GFN1-xTB (tight binding) gives zincblende aluminum monophosphide a Vickers hardness (empirical estimate) of 5.721 GPa, a longitudinal speed of sound in a polycrystal of 7.316 km/s, a transverse speed of sound in a polycrystal of 4.114 km/s and an elastic Debye temperature of 490.2 K. Experiment gives it a microindentation hardness of 5.5 GPa and a Debye temperature of 687 K (300 K).

r²SCAN gives zinc-blende GaAs (F-43m) a Vickers hardness (empirical estimate) of 7.102 GPa, a longitudinal speed of sound in a polycrystal of 5.107 km/s, a transverse speed of sound in a polycrystal of 2.994 km/s and an elastic Debye temperature of 348.1 K. As measured, it has a Knoop hardness of 7.35 GPa (Knoop microindentation), a longitudinal speed of sound of 5.24 km/s, a transverse speed of sound of 3.35 km/s (single crystal, 300 K, piezoelectrically active shear mode) and a Debye temperature of 350 K.